Computed values

Within EAM (force field), the (001) surface of Ti-Mo-Pt compound Ti3MoPt [Cmcm, #63] (film thickness 6.6 Å) is found to have a surface energy of 1.65 J/m2.

The (001) surface of zirconium silicide (Zr2Si) [I4/mmm, #139] (film thickness 7.6 Å) was studied in mTASK, where its density of states within about 0.2 eV of the Fermi energy equals 0.912 states/eV per atom.

Within r2SCAN+D3(BJ), a S_{O} center (site 2 of 3) in AgInSe2O8 [C2/m, #12] (1/32 substitution) is found to have a calculated largest spacing between adjacent energy levels near the Fermi level of 1.857 eV and a calculated ε(lowest unoccupied) − ε(highest occupied) of 1.857 eV.

Within HSE06, the (100) surface of calcium magnesium germanide (CaMgGe) [Pnma, #62] (film thickness 7.4 Å) is found to have an average nearest-neighbor distance of 2.841 Å, a distance between the top and bottom atomic planes of the slab of 6.679 Å and a separation of the closest pair of atoms of 2.709 Å.

the Ta-Sn compound Ta2Sn [I4/mmm, #139] was studied in TM (remark: doubtful: it includes the strain energy of another functional's geometry), where its enthalpy of formation equals -0.14 eV per atom.

Within r2SCAN+rVV10, titanium cobalt iridium arsenide (Ti4CoIr3As4) [P-43m, #215] (remark: doubtful: it includes the strain energy of another functional's geometry) is found to have an enthalpy of formation of -0.93 eV per atom.

Within HSE06, Cs2P2MnSe6 [P2_1/c, #14] is found to have a calculated largest spacing between adjacent energy levels near the Fermi level of 2.718 eV, a calculated ε(lowest unoccupied) − ε(highest occupied) of 2.718 eV and a largest on-site spin moment of 4.633 μB. As measured, it has a band gap of 2.19 eV (powder, 295 K, diffuse reflectance).

Within r2SCAN, the V-Cr-Mn compound VCr2Mn3 [P4/mmm, #123] is found to have an atomic volume of 11.1 A^3/atom.